First-principles data

We ran PET-OMat-S (machine-learned potential) on ScGaN₂ (No. 115) and found that its volume is 13.2 Å³ per atom.
When Ga₂AlAs₃ (No. 186) is calculated with PET-MAD-S 1.6 (machine-learned potential), the volume is 22.9 Å³ per atom.
When HfZrSe₄ (No. 115) is calculated with PET-OMat-S+D3(BJ) (machine-learned potential), the volume is 23.5 Å³ per atom.
When ScCo₄Si₂ (No. 136) is calculated with DFT (PBE), the volume is 12.5 Å³ per atom.
When VNCl (Cmmm) (at 6 GPa) is calculated with DFT (PBE), the volume is 13.2 Å³ per atom.
We ran DFT (PBEsol) on HfSiC2 (P63mc) and found that its volume is 13.0 Å³ per atom.
When InGaTeSe (P2/m) (+0.8% uniaxial strain along [001]) is calculated with PET-MAD-S 1.6 (machine-learned potential), the volume is 25.7 Å³ per atom.
When hexagonal Ag₂O (No. 164) is calculated with DFT (PBE), the volume is 14.7 Å³ per atom. Experimentally, Ag2O (Pn-3m) has a volume of 17.98 Å³/atom (diffraction).
We ran DFT (PBEsol) on Li4VO4 (I-4) and found that its volume is 12.4 Å³ per atom.
We ran DFT (LDA) on Cs₂PbZnBr₆ (No. 25) (pressurized to 3 GPa) and found that its volume is 30.4 Å³ per atom.
We ran DFT (r2SCAN) on Ga3AlAs4 (I-42m) (+0.5% biaxial strain in the (100) plane) and found that its volume is 22.9 Å³ per atom.
We ran DFT (r2SCAN) on MgHgZn₂Te₄ (No. 115) (ε_[100] = -0.75%, uniaxial) and found that its volume is 31.4 Å³ per atom.